compound & symmetry & functional & result & expt. \\
\hline
CdSb$_{4}$Te$_{7}$ & P$\bar{3}$m1 & HSE06 & theoretical E$_{gap}$ 0.31 eV & - \\
chalcopyrite ZnGeSb$_{2}$ & I$\bar{4}$2d & the study of doping limits (r²SCAN+rVV10, against HSE06's band edges) & n-type Fermi-level pinning position below the conduction band edge 0.21 eV; p-type dopability limit above the valence band edge -0.48 eV & - \\
Er$_{2}$HgS$_{4}$ & Fd$\bar{3}$m & r²SCAN+rVV10 & ΔE$_{f}$ -1.79 eV per atom & - \\
malayaite (CaSnSiO$_{5}$) & - & HSE06 & cell volume per atom 12.3 Å3/atom & volume = 12.16 Å³/atom (diffraction) \\
AgZn2InTe4 & I-42m & r2SCAN & incompressibility 46 GPa & - \\
MgVO$_{2}$ & I4$_{1}$/amd & r²SCAN+U & ΔE$_{f}$ -2.58 eV per atom & - \\
Sc$_{3}$SbS (103) surface & Pnma & r²SCAN+rVV10 & WF 3.32 eV & - \\
Y$_{2}$GeSe$_{4}$ & Fd$\bar{3}$m & r²SCAN+rVV10 & cell volume per atom 28.7 Å3/atom & - \\
Na$_{2}$PtSe$_{2}$ (001) surface & Cmc2$_{1}$ & r²SCAN+rVV10 & γ$_{surf}$ 0.32 J/m² & - \\
CaSmAlO4 & I4mm & the study of doping limits (r²SCAN, against HSE06's band edges) & n-type Fermi-level pinning position below the conduction band edge 0.54 eV; p-type dopability limit above the valence band edge 1.46 eV & - \\
NiZnSb & F$\bar{4}$3m & PBEsol & cell volume per atom 16.7 Å3/atom & - \\
HfCo2Si2 & I4/mmm & r2SCAN & ΔE$_{f}$ -0.69 eV per atom & - \\